First-principles data

Measurements on Br1 Rb1 (Fm-3m) find a highest zone-centre phonon of 88 cm⁻¹ (film, far-infrared transmission). Calculations on cubic Br1 Rb1 (space group Pm$\bar{3}$m) with PBEsol (remark: without LO-TO splitting) yield a maximum zone-center phonon frequency (no LO-TO splitting) of 75 cm⁻¹.
With PBEsol, we obtain for monoclinic Pt3 Sn2 Zn3 (space group Pm) (+3.6% shear, axes [010] and [100]) a DOS within ~0.2 eV of E$_{F}$ of 0.323 states/eV per atom, an E$_{strain}$ of 3.603 meV atom⁻¹ and a shear stress of 1.899 GPa.
Calculations on Ga5PAs4 (space group I-4) with GFN1-xTB (tight binding) yield an elastic modulus C$_{44}$ of 38.20 GPa, a Poisson's ratio (Voigt–Reuss–Hill average) of 0.280, a Vickers hardness (empirical model) of 4.577 GPa, an aggregate compressional wave velocity V$_{P}$ of 4.562 km s⁻¹, a transverse wave speed c$_{T}$ in a polycrystalline solid of 2.523 km s⁻¹ and a θ$_{D}$ from the mean sound velocity of 291.4 K.
Calculations on monoclinic ordered Mg$_{0.5}$Zn$_{0.5}$WO$_{4}$ (space group P2) with PET-OMAD-S (machine-learned potential) yield a bulk modulus of 147 GPa.
Calculations on rhombohedral Ni4 Ta3 (space group R$\bar{3}$) with PET-OMat-S (machine-learned potential) yield an elastic modulus C$_{44}$ of 55.60 GPa.
With PET-OMAD-S (machine-learned potential), we obtain for hexagonal Sc1 Ta1 Ti6 (space group P$\bar{6}$m2) a shear modulus (VRH average) of 36.09 GPa, an isotropic Young's modulus in the Voigt–Reuss–Hill (VRH) scheme of 97.57 GPa, an elastic modulus C$_{11}$ of 155.3 GPa, an elastic modulus C$_{12}$ of 92.42 GPa, an elastic modulus C$_{13}$ of 73.46 GPa and an elastic modulus C$_{33}$ of 200.4 GPa.
With LAK, we obtain for Hf2ZrSiO8 (space group I-4m2) (on the lattice of Hf2TiSiO8) a hole conductivity effective mass (directional harmonic mean) of 3.159 m_e.
With SCAN, we obtain for NbV3O8 (space group Cmmm) a magnetization M of 0.3 μB per atom.